L12 LaSn3 (space group Pm-3m) / DFT-LDA / volume 26.1 Å³ per atom [experiment: volume 27.34 Å³/atom (diffraction)]
hexagonal Cs3IBr2 (space group P-6m2) / DFT-LDA / volume 45.6 Å³ per atom
monoclinic ordered Ta0.5Nb2.5CN2 (space group C2/m), -0.8% biaxial strain in the (010) plane / PET-OMAD-S (machine-learned potential) / volume 10.6 Å³ per atom
trigonal ordered In0.5Al0.5P0.5As0.5 (space group P3m1) / PET-OMAD-S (machine-learned potential) / volume 24.1 Å³ per atom
cubic NaAgO (space group F-43m) / MACE-MPA-0 (machine-learned potential) / volume 15.7 Å³ per atom [experiment: NaAgO (I-4m2): volume 17.37 Å³/atom (diffraction)]
Ti5CN4 (space group R-3m) / DFT-LDA / volume 9.2 Å³ per atom
hexagonal WPb2 (space group P6422) / CHGNet 0.3.0 (machine-learned potential) / volume 23.7 Å³ per atom
trigonal Al3PAsSb (space group P3m1) / PBEsol+D3(BJ) / volume 23.4 Å³ per atom